How well do first-principles methods describe Ag2HgSnSe4 (Pmn21)?

Density: calculated: HSE06+D3 6.56 g/cm³; DFT-PBEsol 6.47 g/cm³; r²SCAN+rVV10 6.4 g/cm³; HSEsol 6.5 g/cm³; DFT-r2SCAN 6.262 g/cm³; DFT-PBE 6.07 g/cm³ | lab: 6.523 g/cm³ (orthorhombic, calculated from X-ray cell)
Volume: calculated: SOGGA 26.99 Å³/atom; MACE-MPA-0 (machine-learned potential) 29.26 Å³/atom; r²SCAN+rVV10 27.62 Å³/atom; DFT-PBEsol 27.37 Å³/atom; PET-OMAD-S+D3(BJ) (machine-learned potential) 26.28 Å³/atom; HSEsol 27.18 Å³/atom; SevenNet-0 (machine-learned potential) 29.22 Å³/atom; DFT-PBE 29.11 Å³/atom; DFT-r2SCAN 28.2 Å³/atom; HSE06+D3 26.91 Å³/atom | lab: 27.13 Å³/atom (diffraction)